MnMo4 (space group R-3m, no. 166) by PET-OMat-S (machine-learned potential) (remark: not the ground state) -> volume 14.9 Å3/atom
HfZr4S3Se7 (space group P3m1) by optB88-vdW -> volume 25.0 Å3/atom
Ni2P (space group P-62m, no. 189) by MS-B86bl -> volume 10.8 Å3/atom; vs experiment: volume = 11.17 Å³/atom (diffraction)
Pb4CdS3Se2 (space group R3m, no. 160) by r2SCAN -> volume 26.4 Å3/atom
In4NP2Bi (space group P3m1, no. 156) by TM -> volume 25.2 Å3/atom
Fe3Cu4Ga (space group P4/mmm) by HISS (remark: doubtful: the cell isn't fully relaxed) -> volume 13.2 Å3/atom
TaWMo2As4 (space group Amm2) by LDA -> volume 16.0 Å3/atom
ScBiAs2Se4Te2 (space group Cm, no. 8) by rVV10 -> volume 28.0 Å3/atom